DFT results

Formula & Space group & Case & experiment & Theory & Remark & Result \\
\hline
W5Mn3 & I4/mmm & on the lattice of Fe5Mn3 & - & HSE12 & doubtful: it relaxed to a cell whose proportions differ from the given one's by over 8% & density of states within about 0.2 eV of the Fermi energy 0.486 states/eV per atom \\
NbWMoSe6 & Cm & - & - & rVV10 & - & average volume per atom 21.7 Å³/atom \\
R-Nb2O5 & - & -0.75% biaxial strain in the (100) plane & unstrained Nb2O5 (orthorhombic T-phase, Pbam): band gap 3.42 eV (powder, UV-vis spectroscopy) & HSE06 & - & theoretical direct band gap 4.485 eV; hole eff. mass (directional harmonic avg.) 1.849 m_e \\
rhombohedral MgSc2SiS6 & R-3 & - & - & PBEsol & - & theoretical E_gap 1.38 eV \\
AgCN & P6mm & - & - & PBEsol+D3(BJ) & doubtful: it relaxed to a cell whose proportions differ from the given one's by over 8% & electron band mass 0.27 m_e \\
tetragonal Gd2CuO4 & I4/mmm & - & - & PBEsol & - & density of states within about 0.2 eV of the Fermi energy 0.111 states/eV per atom; spin polarization near the Fermi level 11.40 %; largest local magnetic moment (spin contribution) 6.772 μB \\
WV2CrN4 & Cmmm & - & - & r2SCAN & - & average volume per atom 9.4 Å³/atom \\
monoclinic MgHg3TeSe3 & Cm & - & - & PET-OMat-S+D3(BJ) (machine-learned potential) & - & formation enthalpy -0.36 eV atom⁻¹ \\
RbInBiH & P3m1 & on the lattice of RbGaBiH & - & r2SCAN & - & theoretical E_gap 0.64 eV \\
B20 CrGe & P213 & -2% biaxial strain in the (001) plane & - & rSCAN & doubtful & strain energy per atom 10.52 meV atom⁻¹; ⟨σ∥⟩ (tension positive) -6.423 GPa \\
hexagonal MnCN2 & P-6m2 & on the lattice of FeCN2 & - & OFR2 & - & magnetic moment per atom 0.00 Bohr magnetons per atom \\
tetragonal Pt4Ni3Sn & I4/mmm & spins ferromagnetic & - & HSE06 & doubtful: it includes the strain energy of another functional's geometry & formation enthalpy -0.42 eV atom⁻¹ \\
orthorhombic Pb5Sn2Se7 & Immm & Immm order with 43% unlike pairs & - & GFN1-xTB (tight binding) & - & modulus of rigidity (Hill average) 44.53 GPa; E_VRH 115.8 GPa; ν (Hill average) 0.300; polycrystalline P-wave velocity 4.228 km s⁻¹; S-wave velocity of the polycrystalline material 2.260 km s⁻¹; Debye temperature ΘD from the average sound velocity 257.6 K \\
triclinic NaSeO4 & P-1 & - & - & RS-DDH & - & theoretical direct band gap 7.061 eV \\
tetragonal MgIn2SiN4 & I-42m & - & - & mBJ & - & electron band mass 0.26 m_e \\
Ca2NbN3 & C2/c & -2% biaxial strain in the (010) plane & - & PBEsol & - & hole eff. mass (directional harmonic avg.) 1.621 m_e; strain energy per atom 6.557 meV atom⁻¹; ⟨σ∥⟩ (tension positive) -3.336 GPa \\
1T-PtSe2 & P-3m1 & - & volume 20.18 Å³/atom (diffraction) & TM & doubtful: it relaxed to a cell whose proportions differ from the given one's by over 8% & average volume per atom 21.2 Å³/atom \\
Mg2SnHg2S5 & R3m & at 8 GPa & - & PBEsol & - & average volume per atom 18.2 Å³/atom \\
Nb5VCoCu & Pmm2 & - & - & PET-OMat-S (machine-learned potential) & - & modulus of rigidity (Hill average) 64.25 GPa; E_VRH 170.9 GPa; ν (Hill average) 0.330; polycrystalline P-wave velocity 5.540 km s⁻¹; S-wave velocity of the polycrystalline material 2.792 km s⁻¹; Debye temperature ΘD from the average sound velocity 369.4 K \\
tetragonal CuIn2PSe2 & I-4m2 & - & - & PBEsol & - & lowest ω_opt(Γ) (< 0 if imaginary) 48.77 cm⁻¹ \\
monoclinic TaTiVWS8 & P2/m & - & - & vdW-DF2 & - & magnetic moment per atom 0.13 Bohr magnetons per atom \\
BaTa2Se2S4 & Cm & - & - & rev-vdW-DF2 & - & theoretical direct band gap 1.110 eV \\
rhombohedral NiCu6 & R-3 & - & - & EAM (force field) & - & lowest ω_opt(Γ) (< 0 if imaginary) 139.7 cm⁻¹ \\
trigonal HfVS2Se2 & P-3m1 & - & - & LDA & - & density of states within about 0.2 eV of the Fermi energy 0.419 states/eV per atom; spin polarization near the Fermi level 5.19 %; largest local magnetic moment (spin contribution) 0.569 μB; magnetocrystalline anisotropy energy density (positive for an easy axis) -0.107 MJ/m³; orbital part of the moment on the most strongly magnetic element -0.003 μB \\